Computed values

PET-MAD-S 1.6 (machine-learned potential) predicts that cuprous aluminum tetrabromide (space group I-4, No. 82) (fixed CuAlCl4 cell) (remark: without LO-TO splitting) has a highest zone-center phonon frequency of 401 cm⁻¹.

In the lab, SrCuO2 (Cmcm) shows a highest zone-centre phonon of 580 cm⁻¹ (single crystal, polarized far-infrared reflectivity fit). DFT (LDA) predicts that tetragonal SrCuO2 (remark: without LO-TO splitting) has a highest zone-center phonon frequency of 546 cm⁻¹.